Simulation summary

Cd2Hg3STe4 [Cm], -1.6% uniaxial strain along [010] by PBEsol0+SOC → volume 31.4 Å³ per atom
LaBiGa2O6 [R3] by HSE → volume 11.9 Å³ per atom
CuSiO3 (copper metasilicate) [Pmma], +1% equibiaxial strain in (001) by rVV10 (remark: not the ground state) → volume 11.9 Å³ per atom; vs lab value: unstrained CuSiO3 (R-3): volume = 15.50 Å³/atom (diffraction)
Pb6CdSe7 [I4/mmm] by PET-OMAD-S (machine-learned potential) → volume 27.6 Å³ per atom